{"compound": "VBa2S2Se2", "space_group": "I4/mmm", "method": "PBEsol", "lowest ω_opt(Γ) (< 0 if imaginary) [1/cm]": 57.96}
{"compound": "Mo2W2TiC5", "space_group": "P3m1", "method": "PBEsol", "elastic constant C13 [GPa]": 165.9, "elastic constant C33 [GPa]": 841.2, "elastic constant C44 [GPa]": 164.9, "maximum local spin moment [μB]": 0.329, "Poisson's ratio from the Hill-averaged bulk and shear moduli": 0.256, "longitudinal sound speed in the polycrystalline material [km/s]": 7.581}
{"compound": "CoAuAg2O4", "space_group": "Pm", "method": "PBEsol", "remark": "doubtful", "lattice parameter along the a axis [Å]": 3.683}
{"compound": "Al2MgSe4", "space_group": "I-42m", "method": "PET-MAD-S 1.6 (machine-learned potential)", "remark": "without LO-TO splitting", "maximum zone-center phonon frequency (no LO-TO splitting) [1/cm]": 419}
{"compound": "NbZrHf2N4", "space_group": "P3m1", "method": "MACE-MPA-0 (machine-learned potential)", "B_0 [GPa]": 288}
{"compound": "Al2YSc2N5", "space_group": "R-3m", "method": "PBEsol", "E_f [eV/atom]": -1.6}
{"compound": "Ga2SrO4", "space_group": "Fd-3m", "method": "HSE06", "calculated min. direct gap [eV]": 4.073}
{"compound": "CaBa2GeTe4", "space_group": "P2/m", "method": "SevenNet-l3i5 (machine-learned potential)", "B_0 [GPa]": 31}
{"compound": "InCuPdTi", "space_group": "F-43m", "method": "PBEsol", "lowest ω_opt(Γ) (< 0 if imaginary) [1/cm]": 115.4}
{"compound": "RhNiP", "space_group": "P4/nmm", "method": "r²SCAN", "lattice parameter along the a axis [Å]": 3.490, "lattice parameter c [Å]": 5.834, "calculated density [g/cm³]": 8.998, "mean NN distance [Å]": 2.251}
{"compound": "Cs2I5Cl", "space_group": "R-3m", "method": "LDA", "electron effective mass [m0]": 2.09}
{"compound": "rhombohedral Sb", "space_group": "R-3m", "system": "[1-100]–[0001] shear strain: +2.25%", "expt.": "unstrained Sb (rhombohedral beta-antimony, R-3m): highest zone-centre phonon = 150.1 cm⁻¹ (Raman microscopy)", "method": "LDA", "remark": "without LO-TO splitting", "maximum zone-center phonon frequency (no LO-TO splitting) [1/cm]": 147}
{"compound": "WTiP2", "space_group": "P-3m1", "method": "MS2", "average DOS within approximately ±0.2 eV of the Fermi level [states/eV per atom]": 0.389, "average Fermi velocity [10⁵ m/s]": 3.305}
{"compound": "IrSrGe2", "space_group": "R-3m", "system": "+0.75% equibiaxial strain in (0001)", "method": "PBEsol", "out-of-plane strain ε_⊥ for the (0001) orientation [%]": -0.731}
{"compound": "FeRh4", "space_group": "I4/m", "method": "r²SCAN", "remark": "not the ground state; without LO-TO splitting", "maximum zone-center phonon frequency (no LO-TO splitting) [1/cm]": 232}
{"compound": "rock-salt InN", "space_group": "Fm-3m", "system": "[110]–[001] shear strain: +6.75%", "expt.": "InN (F-43m): highest zone-centre phonon = 457 cm⁻¹ (film, Raman scattering)", "method": "vdW-DF3-opt2", "remark": "without LO-TO splitting", "maximum zone-center phonon frequency (no LO-TO splitting) [1/cm]": 263}